* trigonal GaIn2BAs4 [P3m1, no. 156]: r2SCAN-L cell volume per atom 23.5 Å3/atom
* SrNiCuGa [R3m]: r2SCAN cell volume per atom 20.0 Å3/atom
* orthorhombic MnCo [Pmma, no. 51], +0.5% biaxial strain parallel to (001): HSEsol cell volume per atom 9.7 Å3/atom
* tetragonal Mo2Ag2Cu [I4mm, no. 107], uniaxially strained by +0.8% along [001]: r2SCAN cell volume per atom 15.3 Å3/atom
* trigonal SrCoO2 [P3121, no. 152]: r2SCAN cell volume per atom 15.1 Å3/atom
* orthorhombic ScZr2AgCu2Al3 [Amm2, no. 38]: WC cell volume per atom 17.0 Å3/atom
* monoclinic BeZnCd4Te6 [Cm, no. 8]: HSE06 cell volume per atom 31.7 Å3/atom
* tetragonal CdSiN2 [I-42d, no. 122]: r2SCAN+D4 cell volume per atom 11.7 Å3/atom
* orthorhombic BaAl2Se4 [Cccm, no. 66]: r2SCAN cell volume per atom 29.3 Å3/atom
* orthorhombic Cu2MnZrS4 [Fmm2, no. 42]: BEEF-vdW cell volume per atom 21.0 Å3/atom
* CaO: AM05 cell volume per atom 13.7 Å3/atom; vs experiment: volume = 13.92 Å³/atom (298 K, diffraction)
* rhombohedral GeSn9 [R3m, no. 160], +1.5% biaxial strain parallel to (0001): HISS cell volume per atom 34.0 Å3/atom
* Ni5Sn [Cmmm]: MS-PBEl cell volume per atom 11.8 Å3/atom
* rock-salt MgSe [Fm-3m, no. 225]: r2SCAN cell volume per atom 20.4 Å3/atom
* BaLiCuSi [R3m]: r2SCAN cell volume per atom 22.2 Å3/atom
* tetragonal Ta2Pd [P4/nmm, no. 129]: HSEsol+SOC cell volume per atom 16.5 Å3/atom
* tetragonal BaSrCa2Bi2O [I4mm, no. 107]: MS2 cell volume per atom 30.1 Å3/atom
* hexagonal KTe [P63/mmc, no. 194]: Hartree-Fock cell volume per atom 49.1 Å3/atom; vs experiment: volume = 42.70 Å³/atom (diffraction)
* monoclinic Ag2HgSiSe3Te [Cm, no. 8], +1.5% biaxial strain parallel to (001): PET-OMat-S (machine-learned potential) cell volume per atom 28.4 Å3/atom
* trigonal W4Mo2C3Si3 [P3m1, no. 156]: r2SCAN cell volume per atom 12.5 Å3/atom
* zinc-blende BP [F-43m, no. 216], uniaxially strained by +1% along [110]: HSE06 cell volume per atom 11.6 Å3/atom; vs experiment: unstrained BP (F-43m): volume = 11.77 Å³/atom (diffraction)
* rhombohedral Zn2STe [R3m, no. 160]: r2SCAN+D3(BJ) cell volume per atom 23.5 Å3/atom
* monoclinic Cd2Hg2S3Te [Pc, no. 7]: HISS cell volume per atom 27.4 Å3/atom
* tetragonal SrCuPtGa2 [I-4m2, no. 119]: PET-OMat-S (machine-learned potential) cell volume per atom 20.2 Å3/atom
* orthorhombic MgNbPt2 [Cmmm, no. 65]: HSE06 cell volume per atom 15.7 Å3/atom
* triclinic Sc2InAuO6 [P-1, no. 2]: PBEsol cell volume per atom 11.6 Å3/atom
* tetragonal Zr2NiAl8 [P4/mmm, no. 123]: LDA cell volume per atom 15.9 Å3/atom
* Fr2Li2Hg2TeSe3 [C2]: PBEsol cell volume per atom 29.5 Å3/atom
* orthorhombic Au3Pd [Fmmm, no. 69]: PBEsol cell volume per atom 16.3 Å3/atom
* cubic TiPd7 [Fm-3m, no. 225], -1.5% biaxial strain parallel to (001): HSE06 cell volume per atom 14.7 Å3/atom
* hexagonal Zr4GeC2P [P-6m2, no. 187]: PBEsol cell volume per atom 15.8 Å3/atom
* CaSe2 [C2/c]: LDA cell volume per atom 23.9 Å3/atom